Computed values

When InAl2P2As (I-4m2) is calculated with DFT (PBEsol), the elastic constant C13 is 57.74 GPa, the elastic constant C33 is 108.6 GPa, the elastic constant C44 is 50.62 GPa, the Poisson's ratio (Hill average) is 0.280, the Vickers hardness (empirical estimate) is 5.863 GPa and the longitudinal speed of sound in a polycrystal is 5.846 km/s.
When BaAl5 (#191) is calculated with DFT (r2SCAN), the resistivity times mean free path, ρλ (along c) is 33.33 10⁻¹⁶ Ω m².
When Ca2Zn2SiGe (#187) is calculated with DFT (LDA), the elastic constant C33 is 63.45 GPa, the elastic constant C44 is 44.05 GPa, the Poisson's ratio (Hill average) is 0.194, the longitudinal speed of sound in a polycrystal is 5.350 km/s, the transverse speed of sound in a polycrystal is 3.297 km/s and the elastic Debye temperature is 398.7 K.
When stannite copper manganese tin selenide (+2% (001) biaxial strain) is calculated with PBEsol+DMFT, the calculated band gap is 0.3 eV. In experiments on unstrained Cu2MnSnSe4 (kesterite, I-4), the band gap is 0.88 eV (direct).
We ran DFT (PBEsol) on MgMoN2 (P63/mmc) (+1% uniaxial strain along [0001]) and found that its energy relative to the unstrained cell is 1.436 meV/atom and its uniaxial stress, positive in tension is 5.036 GPa.
We ran hybrid DFT (HSE06) on ScNi5 (#65) and found that its calculated band gap is 0.0 eV.
When Ba2SrSeO6 (#225) is calculated with DD-RSH-CAM, the calculated band gap is 6.3 eV.
We ran DFT (r2SCAN) on ScNi4Sb (F-43m) and found that its volume is 13 Å³/atom.
We ran DFT (PBEsol) on Ga3PAs2 (P3m1) (+0.5% uniaxial strain along [0001]) and found that its volume is 22 Å³/atom.
We ran DFT (LDA) on Al2SiS (#122) (remark: without LO-TO splitting) and found that its top optical phonon is 472 cm-1.
We ran hybrid DFT (HSE06) on Co2FeZn (#123) (remark: doubtful: it relaxed to a cell whose proportions differ from the given one's by over 8%) and found that its lowest optical phonon at the zone centre (negative if imaginary) is 100.3 cm⁻¹.
When Hf3Nb5Ru4 (#139) ([001] axis strained uniaxially by -2%) is calculated with DFT (r2SCAN), the lowest optical phonon at the zone centre (negative if imaginary) is 77.22 cm⁻¹.
When Ba2F2ClBr (#99) is calculated with PET-MAD-S 1.6 (machine-learned potential), the energy of formation is -3.6 eV/atom.
When CaBi2S3O (#8) is calculated with DFT (r2SCAN), the highest zone-centre vibration of the computed cell is 401.3 cm⁻¹ and the energy of mixing from CaBi2O4 and CaBi2S4 in the C2/m structure is 69.39 meV/atom.
We ran DFT (r2SCAN) on Ta2VMo3 (#123) and found that its energy of formation is -0.1 eV/atom.
We ran DFT (r2SCAN) on Au2Ga2Te3Se (#5) and found that its volume is 29 Å³/atom.
When NiAlP (#216) is calculated with DFT (LDA) (remark: without LO-TO splitting), the top optical phonon is 326 cm-1.
We ran DFT (r2SCAN) on Ag2AlBTe3Se (P1) and found that its energy of formation is -0.2 eV/atom.
We ran DFT (r2SCAN) on FeB-type HfSi (Pnma) and found that its density of states within about 0.4 eV of the Fermi level is 0.251 states/eV per atom and its highest zone-centre vibration of the computed cell is 408.9 cm⁻¹.
We ran MACE-MPA-0 (machine-learned potential) on Sn2GeSe3 (#156) (remark: doubtful) and found that its elastic constant C44 is 38.15 GPa, its Poisson's ratio (Hill average) is 0.310, its longitudinal speed of sound in a polycrystal is 3.718 km/s, its transverse speed of sound in a polycrystal is 1.951 km/s and its elastic Debye temperature is 219.7 K.
When monoclinic Ga2S3 (Cc) is calculated with DFT (PBEsol), the bulk modulus is 36 GPa. Experiment gives it a bulk modulus of 47 GPa (powder, high-pressure X-ray diffraction).
We ran DFT (r2SCAN) on B3 aluminum antimonide ([111] axis strained uniaxially by -3%) and found that its lattice constant a is 6.150 Å, its density is 4.252 g/cm³, its mean distance to the nearest neighbour is 2.639 Å, its shortest distance from Sb to its first shell of neighbours is 2.639 Å, its longest distance from Sb to its first shell of neighbours is 2.671 Å and its mean transverse strain is 0.653 %. Experiment gives unstrained AlSb (cubic, F-43m) a density of 4.26 g/cm³ (298 K). Experiment gives unstrained AlSb (zincblende, F-43m) a = 6.136 Å (298 K).
We ran DFT (r2SCAN) on V2TaIr (#131) and found that its volume is 15 Å³/atom.
When YZrZn6 (#187) is calculated with DFT (LDA) (remark: doubtful: it includes the strain energy of another functional's geometry), the energy of formation is -0.3 eV/atom.